Computed values

With DFT-LDA, we obtain for Nb4Ru5Ag in C2/m a cell volume per atom of 15.2 Å^3/atom. With PET-OMat-S (machine-learned potential), we obtain for the Sr-Zn-Ga-Sn compound Sr₂Zn₄Ga₃Sn in P4̄m2, tetragonal (biaxially strained by -1.2% in the (110) plane) a cell volume per atom of 21.7 Å^3/atom. Calculations on Nb₂MoWPt₂Al₁₀ in Fmm2, orthorhombic (under an applied pressure of 5 GPa) with vdW-DF2 yield a cell volume per atom of 15.8 Å^3/atom. With HSEsol, we obtain for the Mn-Co-Ga compound MnCo₂Ga₃ in P4/mmm, tetragonal (remark: doubtful: the run may have ended in a false, metastable or unconverged electronic or spin state) a cell volume per atom of 12.3 Å^3/atom. Calculations on PdGeS2Se in C2/m with r²SCAN+rVV10 yield a cell volume per atom of 22.4 Å^3/atom. With SevenNet-0 (machine-learned potential), we obtain for Cu2Al9 in P21/c a cell volume per atom of 16.0 Å^3/atom. With r2SCAN meta-GGA, we obtain for PtNiSi₂ (platinum nickel silicide) in Pm, monoclinic (biaxially strained by -1.6% in the (001) plane) a cell volume per atom of 13.3 Å^3/atom. Calculations on C₁₀H₁₀Br₆IN₂P in C2/m, monoclinic with r²SCAN+D4 yield a cell volume per atom of 16.2 Å^3/atom. Calculations on Ge₆Se₅Te in C2/m, monoclinic with PET-OMat-S (machine-learned potential) yield a cell volume per atom of 24.2 Å^3/atom. Calculations on Al₄InGaN₂ (aluminum indium gallium nitride) in P6̄m2, hexagonal with r2SCAN meta-GGA yield a cell volume per atom of 13.5 Å^3/atom. With DFT-LDA, we obtain for ordered Mg₀.₇₅Zn₀.₂₅O in Pmmm, orthorhombic (biaxially strained by +2% in the (100) plane) a cell volume per atom of 9.5 Å^3/atom. With vdW-DF3-opt1, we obtain for Pt2Al3 in P-3m1 a cell volume per atom of 16.0 Å^3/atom. With PET-OMat-S (machine-learned potential), we obtain for FePd4Ni4 in I4/mmm (-1.5% biaxial strain in the (110) plane) a cell volume per atom of 12.9 Å^3/atom. Calculations on the Mg-Co compound Mg₄Co in Ibam, orthorhombic with r2SCAN meta-GGA (remark: doubtful) yield a cell volume per atom of 19.4 Å^3/atom. Calculations on the Ir-Sn compound IrSn₈ in P6̄2m, hexagonal with r²SCAN+rVV10 yield a cell volume per atom of 25.3 Å^3/atom. Calculations on the Y-Hg-Al compound YHg₂Al₂ in I4/mmm, tetragonal with DFT (PBEsol) yield a cell volume per atom of 21.0 Å^3/atom. With GFN1-xTB (tight binding), we obtain for TaNb2MoS8 in P-6m2 (remark: doubtful: it relaxed to a cell whose proportions differ from the given one's by over 8%) a cell volume per atom of 16.8 Å^3/atom. With r²SCAN+D3(BJ), we obtain for CBrAs in R3m a cell volume per atom of 29.8 Å^3/atom. Calculations on the Sc-Cu-Al-In compound Sc₆Cu₄AlIn in Fmmm, orthorhombic with DFT (PBEsol) (remark: doubtful: it relaxed to a cell whose proportions differ from the given one's by over 8%) yield a cell volume per atom of 17.9 Å^3/atom. With rev-vdW-DF2, we obtain for Cd₃Bi₂S₂Cl₈ in C2/m, monoclinic a cell volume per atom of 26.4 Å^3/atom. With rev-vdW-DF2, we obtain for Zr2TiS6 in P-31m a cell volume per atom of 21.2 Å^3/atom. With r2SCAN meta-GGA, we obtain for Y₂InGaAl₃N₇ in Cm, monoclinic a cell volume per atom of 13.2 Å^3/atom. With DFT (PBEsol), we obtain for Ti₇P₃ (titanium phosphide) in P6₃mc, hexagonal a cell volume per atom of 14.8 Å^3/atom. With r2SCAN meta-GGA, we obtain for the Ti-Ru-Ga compound Ti₆RuGa₂ in P6̄2m, hexagonal a cell volume per atom of 16.3 Å^3/atom. Calculations on InGa₂AlP₂N₂ in P2, monoclinic with PET-MAD-S 1.6 (machine-learned potential) yield a cell volume per atom of 16.4 Å^3/atom. With MEAM (force field), we obtain for the V-Pt compound V₂Pt₃ in Immm, orthorhombic (under an applied pressure of 1.5 GPa) a cell volume per atom of 14.2 Å^3/atom. Calculations on the Ru-Co-Al compound Ru₃CoAl₄ in I4/mmm, tetragonal (biaxially strained by +1.5% in the (110) plane) with r2SCAN meta-GGA yield a cell volume per atom of 13.1 Å^3/atom. With SevenNet-l3i5 (machine-learned potential), we obtain for the Fe-Co-Pt-Ni compound FeCoPt₂Ni₂ in P6̄m2, hexagonal (under an applied pressure of 4 GPa) a cell volume per atom of 12.5 Å^3/atom. Calculations on ordered Mg₀.₂₅Cd₀.₇₅S in P4̄m2, tetragonal with HSE06 hybrid DFT yield a cell volume per atom of 24.8 Å^3/atom. Calculations on chalcopyrite CdGeP₂ in I4̄2d, tetragonal (biaxially strained by +3% in the (001) plane) with CHGNet 0.3.0 (machine-learned potential) yield a cell volume per atom of 23.3 Å^3/atom. When unstrained CdGeP2 (I-42d) is measured, the volume is 22.15 Å³/atom (diffraction). Calculations on the Ni-Cu compound NiCu in Pm3̄m, cubic with PET-OMat-S (machine-learned potential) yield a cell volume per atom of 11.2 Å^3/atom. Calculations on Zn2NiO3 in P-3m1 with rigid-ion Morse (force field) yield a cell volume per atom of 9.1 Å^3/atom.